Simulation summary

HSE06 run on Hf₃Se₈Zr in P2/m, 2D form, 2 ML finished: theoretical smallest direct gap = 1.055 eV
PBE+U run on O₄TiZr(100) surface in C2/m, 10.1 Å slab finished: theoretical smallest direct gap = 2.374 eV [observed: bulk O4TiZr (alloy, Pbcn): band gap 3.65 eV (diffuse reflectance at room temperature)]
HSE06 run on wurtzite CdS(101̄0) surface in P6₃mc, 14.3 Å slab finished: theoretical smallest direct gap = 2.414 eV [observed: bulk CdS (P63mc): band gap 2.58 eV (at 1.3 K)]
HSE06@PBE run on Rb4IrAuC4 in P-3m1, (11-20) surface, 5.5 Å film (remark: doubtful: the k-mesh, or the interpolation on it, may be too coarse) finished: theoretical smallest direct gap = 0.853 eV
revPBE+D3 run on AsGa₂InSb₂(112̄0) surface in P3m1, 4.3 Å slab finished: theoretical smallest direct gap = 1.556 eV
HSE06@PBE run on scotlandite (O₃PbS), (010) face, 5.3 Å slab finished: theoretical smallest direct gap = 4.475 eV
GLLB-SC run on zinc-blende GaAs in F-43m finished: theoretical smallest direct gap = 0.979 eV [observed: band gap 1.43 eV (bulk)]
r2SCAN run on K₃P in P6₃/mmc finished: theoretical smallest direct gap = 0.635 eV
PBE+D4 run on periclase (MgO), (001) face, 8.5 Å slab finished: theoretical smallest direct gap = 3.625 eV [observed: bulk MgO (Fm-3m): band gap 8.0 eV (probably optical gap)]
HSE06@PBE run on Br₄CdZn in C2/m, 2D form, layer count 1 finished: theoretical smallest direct gap = 4.483 eV
LDA run on MoSTe in P6₃mc finished: theoretical smallest direct gap = 1.406 eV
WC run on Ge₄SSnTe₄ in R3m finished: theoretical smallest direct gap = 0.500 eV
LDA run on Al₂AsP(112̄0) surface in P3m1, 9.8 Å slab finished: theoretical smallest direct gap = 1.729 eV
PBE0@PBE run on 4H-S₂Sn, 2D form, layer count 1 finished: theoretical smallest direct gap = 3.394 eV [observed: bulk S2Sn (CdI2 type, P-3m1): smallest direct gap 2.88 eV (single crystal, forbidden direct transitions, optical absorption)]
PBE run on HfO₄Si(001) surface in P2₁/c, 5.0 Å slab finished: theoretical smallest direct gap = 3.328 eV
HSE06@PBE run on AlGaO₃, film with its surfaces parallel to the (100) planes, ~12 Å thick, indexed on the ordered crystal's axes finished: theoretical smallest direct gap = 4.738 eV